Simulation summary

- GaAl<sub>3</sub>P<sub>3</sub>As (space group #8): HSE06@PBE calculated VBM–CBM gap 2.13 eV
- CrNbCSi (space group #160), at 1.5 GPa: PBEsol calculated VBM–CBM gap 0.00 eV
- HfGeO4 (space group Cmmm): GW (G₀W₀@PBE) calculated VBM–CBM gap 3.13 eV
- MnPtPdNi (space group #47): WC calculated VBM–CBM gap 0.00 eV
- ordered Mg<sub>0.25</sub>Zn<sub>0.75</sub>O (space group #115), +4.5% uniaxial strain along [110]: PBE0+D3(BJ) calculated VBM–CBM gap 3.57 eV [experimental value: Mg0.25Zn0.75O (alloy, wurtzite, P63mc): band gap 3.8 eV (film, 300 K, optical absorption)]
- B5AlN6 (space group P3m1): HSE06+D3(BJ)-ATM calculated VBM–CBM gap 4.53 eV
- BaSrTi<sub>2</sub>O<sub>6</sub> (space group #123): rev-vdW-DF2 calculated VBM–CBM gap 1.74 eV [experimental value: Ba0.5Sr0.5TiO3 (alloy, Pm-3m): optical gap 3.05 eV (film, spin-coated at 5500 rpm on Si, annealed at 850 C, Tauc plot from reflectance)]
- CdBe<sub>4</sub>STe<sub>4</sub> (space group #44): HSE06@PBE calculated VBM–CBM gap 2.85 eV
- wurtzite ZnS (space group #186), -3% uniaxial strain along [11-20]: HSE06@PBE calculated VBM–CBM gap 3.35 eV [experimental value: unstrained ZnS (2H, P63mc): band gap 3.91 eV (2 K, gap at Gamma)]
- InOF (space group Fddd), +6.75% shear strain between [100] and [010]: HSE06@PBE calculated VBM–CBM gap 2.90 eV
- InGaSTe (space group #6), +2.4% biaxial strain in the (001) plane: HSE06@PBE calculated VBM–CBM gap 1.29 eV
- wurtzite BeO (space group P63mc), -1.6% uniaxial strain along [0001]: r²SCAN calculated VBM–CBM gap 8.54 eV [experimental value: unstrained BeO (wurtzite, P63mc): band gap 10.6 eV]
- GaAlN2 (space group R3m), at 0.5 GPa: PBE calculated VBM–CBM gap 2.54 eV
- W<sub>2</sub>Mo<sub>2</sub>S<sub>5</sub>Se<sub>3</sub>, nanosheet, +3.6% uniaxial strain in its plane, at right angles to a shortest lattice vector: optB88-vdW calculated VBM–CBM gap 1.31 eV
- Sn8S7Se (space group Fmm2), on the lattice of Pb8S7Se: HSE06 calculated VBM–CBM gap 1.22 eV
- anti-CdCl2-type Cs<sub>2</sub>O (space group #166), +2% biaxial strain in the (0001) plane: HSE06 calculated VBM–CBM gap 1.86 eV [experimental value: Cs2O (R-3m): band gap 2.0 eV (n-type)]
- ordered AlAs<sub>0.5</sub>Sb<sub>0.5</sub> (space group #156), -2% biaxial strain in the (0001) plane: r2SCAN+D3(BJ) calculated VBM–CBM gap 0.92 eV
- HfMo2SnS8 (space group C2/m): HSE06 calculated VBM–CBM gap 0.00 eV
- MnFe2Ni9 (space group P4/mmm), +1.5% biaxial strain in the (001) plane: PBEsol calculated VBM–CBM gap 0.00 eV
- ZnTiIr<sub>2</sub> (space group #225), -0.8% biaxial strain in the (111) plane: PW91 calculated VBM–CBM gap 0.00 eV
- ZnIn<sub>2</sub>Se<sub>4</sub> (space group #82), -1% biaxial strain in the (001) plane: HSE06+D3(BJ) calculated VBM–CBM gap 1.89 eV [experimental value: unstrained ZnIn2Se4 (defect chalcopyrite, I-4): band gap 1.82 eV (298 K)]
- GeSi<sub>2</sub> (space group #119), +2% uniaxial strain along [001], other dimensions held: HSE06@PBE calculated VBM–CBM gap 1.08 eV
- YGaAl<sub>2</sub>O<sub>6</sub> (space group #6), on the lattice of InGaAl2O6: RPBE calculated VBM–CBM gap 3.09 eV
- HfZrN<sub>2</sub>I<sub>2</sub>, nanosheet: PBE0@PBE calculated VBM–CBM gap 2.56 eV
- Zn<sub>6</sub>S<sub>3</sub>Te<sub>2</sub>Se (space group #157): HSEsol calculated VBM–CBM gap 1.54 eV
- RbOH (space group Cmcm), -2% biaxial strain in the (001) plane: PBE0@PBE calculated VBM–CBM gap 5.46 eV
- ordered HgSe<sub>0.25</sub>Te<sub>0.75</sub> (space group #115): HSE03 calculated VBM–CBM gap 0.00 eV
- zinc-blende CdTe (space group F-43m): WC+SOC calculated VBM–CBM gap 0.25 eV [experimental value: band gap 1.56 eV (bulk)]
- zircon GdVO<sub>4</sub>, +2% biaxial strain in the (110) plane: HSE06 calculated VBM–CBM gap 4.23 eV
- ordered W<sub>0.5</sub>Mo<sub>0.5</sub>S<sub>2</sub>, nanosheet, -1% biaxial strain in its plane: HSE06 calculated VBM–CBM gap 2.36 eV
- HfZrGe<sub>2</sub>O<sub>8</sub> (space group #8): HSEsol calculated VBM–CBM gap 5.63 eV
- PtSe<sub>2</sub>, nanosheet: PBEsol calculated VBM–CBM gap 1.39 eV